Simulation summary

Within DFT-PBE, a molybdenum dopant on a niobium site in rhombohedral NbTaC2 (R-3m, no. 166) (1 in 7) is found to have a DOS near EF (about ±0.4 eV) of 0.339 states/eV per atom.

When bulk K2SiF6 (Fm-3m) is measured, the optical gap is 9.6 eV (powder, 7.3 K, exciton peak in synchrotron VUV luminescence excitation spectrum). Within DFT-PBE, a (110) slab of hieratite (potassium fluorosilicate) (11.7 Å film) is found to have a calculated VBM–CBM gap of 6.7 eV.

Within DFT-PBEsol, the (11-20) surface of TiMoN2 (P-6m2) (4.3 Å film) is found to have a nearest-neighbor distance averaged over all atoms of 2.025 Å, a slab thickness d between the centres of the outermost atoms of 2.678 Å and a minimum nearest-neighbour distance of 1.981 Å.

Within DFT-PBE, the (11-20) surface of GeSi3 (R3m) (5.8 Å film, hydrogen-capped) is found to have an electron affinity χ of 3.3 eV.

In the lab, bulk AlSb (F-43m) shows a band gap of 1.6 eV (300 K). Within PBE+D3, the zinc-blende aluminum antimonide(110) surface (13.1 Å film) is found to have a calculated VBM–CBM gap of 0.6 eV.

Within DFT-PBE, the monoclinic Ni3Pt(100) surface (C2/m, no. 12) (4.2 Å film) is found to have a DOS near EF (about ±0.2 eV) of 1.829 states/eV per atom, a spin polarization near EF of -74.94 % and a highest spin moment of any atom of 0.802 μ_B.

A boron substitutional (site 1 of 2) in ST12 germanium (1 in 24) was studied in GFN1-xTB (tight binding), where its calculated largest eigenvalue gap in the neighborhood of the Fermi level equals 0.565 eV and its calculated E_LUMO − E_HOMO equals 0.000 eV.

A (0001)-oriented slab of Cd3Mg (about 10 Å thick, with Na for the outermost Mg) was studied in DFT-PBEsol (remark: doubtful), where its DOS near EF (about ±0.2 eV) equals 0.372 states/eV per atom.